DFT results

Compound & Symmetry & System & Functional & Remark & Highest-frequency Γ mode without LO–TO splitting [1/cm] & measured \\
\hline
Hg6ZnS2Se5 & R3m & +2.25% shear strain between [0001] and [1-100] & r2SCAN meta-GGA & without LO-TO splitting & 259 & - \\
tetragonal Ca$_3$Zn$_2$Ga & P4/mmm & under biaxial strain of -1% in the (100) plane & DFT (PBEsol) & without LO-TO splitting & 182 & - \\
orthorhombic Rb$_2$PdF$_3$Br & Amm2 & - & DFT (PBEsol) & without LO-TO splitting & 509 & - \\
CrAu2 & P63/mmc & - & HSE06 hybrid DFT & not the ground state; without LO-TO splitting & 215 & - \\
triclinic MgGaAlSeSTe$_2$ & P1 & - & r2SCAN meta-GGA & without LO-TO splitting & 404 & - \\
hexagonal ZrAuAl & P6$_3$/mmc & +1.5% strain applied along the [11-20] axis & HSEsol & without LO-TO splitting & 340 & - \\
hexagonal Ti$_4$Al$_3$ & P6/mmm & sheared by +1.5% between the [1-100] and [0001] axes & DFT (PBEsol) & without LO-TO splitting & 500 & - \\
monoclinic Pb$_6$S$_3$SeTe$_2$ & C2/m & sheared by +5.4% between the [010] and [100] axes & HSE06 hybrid DFT & without LO-TO splitting & 200 & - \\
monoclinic ZrSnO$_4$ & Pc & - & DFT (PBEsol) & without LO-TO splitting & 738 & - \\
cubic OsGa & Pm-3m & - & r2SCAN meta-GGA & without LO-TO splitting & 208 & - \\
monoclinic YScAl$_2$N$_4$ & C2/m & under biaxial strain of +2.4% in the (010) plane & r2SCAN meta-GGA & without LO-TO splitting & 670 & - \\
tetragonal Th$_4$N$_4$BrF$_3$ & I4mm & - & DFT (PBEsol) & without LO-TO splitting & 676 & - \\
tetragonal La$_2$Fe$_2$O$_3$S$_2$ & I4/mmm & - & r2SCAN meta-GGA & without LO-TO splitting & 506 & - \\
trigonal Sn$_3$Ge$_8$Pb & P3m1 & - & r2SCAN meta-GGA & without LO-TO splitting & 262 & - \\
YZnGa & P63mc & - & r2SCAN meta-GGA & without LO-TO splitting & 216 & - \\
Nb2ZnC & P63/mmc & -1% biaxial strain in the (10-10) plane & r2SCAN meta-GGA & without LO-TO splitting & 663 & - \\
AlVW & P3m1 & - & MACE-MPA-0 (machine-learned potential) & without LO-TO splitting & 320 & - \\
rhombohedral PtTe & R-3m & under biaxial strain of +0.8% in the (0001) plane & optB88-vdW & without LO-TO splitting & 163 & PtTe (R-3m): highest zone-centre phonon = 185.1 cm⁻¹ (film, Raman) \\
hexagonal SnSTe & P6$_3$mc & - & rVV10 & without LO-TO splitting & 248 & - \\
TiGe2O6 & P-31m & - & rigid-ion Morse (force field) & without LO-TO splitting & 893 & - \\
monoclinic Ta$_3$Nb$_3$As$_3$Sb$_2$P & C2 & at p = 6 GPa & r2SCAN meta-GGA & without LO-TO splitting & 369 & - \\
orthorhombic TaVGa & Imma & - & r2SCAN meta-GGA & without LO-TO splitting & 406 & - \\
tetragonal WIr$_2$Ni & I4/mmm & - & DFT (PBEsol) & without LO-TO splitting & 228 & - \\
triclinic WSeCl$_4$ & P-1 & in the WSCl$_4$ lattice & rVV10 & without LO-TO splitting & 367 & - \\